GeHg$_{2}$Te$_{4}$ (I$\bar{4}$2m) by HSE06 -> computed band gap 1.16 eV [experimental value: GeHg2Te4 (I-4): band gap = 0.4 eV (polycrystal, Goldsmid-Sharp estimate from the measured Seebeck maximum)]
Au$_{3}$Pd$_{4}$V (Fmmm), -3% biaxial strain in the (001) plane by PBEsol -> density of states within about 0.4 eV of the Fermi level 0.778 states/eV per atom, largest spin moment on one atom 1.280 μB, mean in-plane stress, positive in tension -6.723 GPa
CoIn$_{3}$Pd$_{4}$ (P2/m), +0.8% biaxial strain in the (001) plane by PBEsol -> density of states within about 0.4 eV of the Fermi level 0.630 states/eV per atom, largest spin moment on one atom 1.210 μB, energy relative to the unstrained cell 0.820 meV/atom, mean in-plane stress, positive in tension 1.039 GPa
Cd3Bi2S2Cl8 (C2/m) by PBEsol+D3(BJ) -> electron effective mass 0.76 m_e